Computed values

In2PAs in Pmm2, +1.5% (001) biaxial strain by PET-OMAD-S (machine-learned potential) => V/N 27 A^3/atom
GaGe in I-4m2 by PBE+SOC => V/N 19 A^3/atom
MnRhIn2 in Fm-3m, at 3 GPa by GGA-PBE => V/N 17 A^3/atom
fluorite-type Al2Cu by LDA => V/N 15 A^3/atom; vs lab value: Al2Cu (I4/mcm): volume 14.96 Å³/atom (diffraction)
TiMo2N3 in P-3m1 by PET-OMat-S (machine-learned potential) => V/N 10 A^3/atom
RhCu in Cmmm by GGA-PBEsol => V/N 13 A^3/atom
SnPbS4 in I-4 by LDA => V/N 26 A^3/atom
Ti2TaNbRu4 in P4/mmm, +1.6% biaxial strain in the (001) plane by GGA-PBEsol => V/N 15 A^3/atom
InPb4Te5 in I4/mmm, -2% uniaxial deformation along [100] by MACE-MPA-0 (machine-learned potential) => V/N 34 A^3/atom
TaVMoC2 in R3m by PET-OMat-S (machine-learned potential) => V/N 12 A^3/atom
Ga3AlO6 in R3 by SevenNet-l3i5 (machine-learned potential) => V/N 10 A^3/atom
TiMoC in P3m1, +2.4% (10-10) biaxial strain by PET-OMat-S (machine-learned potential) (remark: doubtful: the cells may differ in a second way, such as a distortion that only some of them made, so their differences needn't come from the stated change) => V/N 13 A^3/atom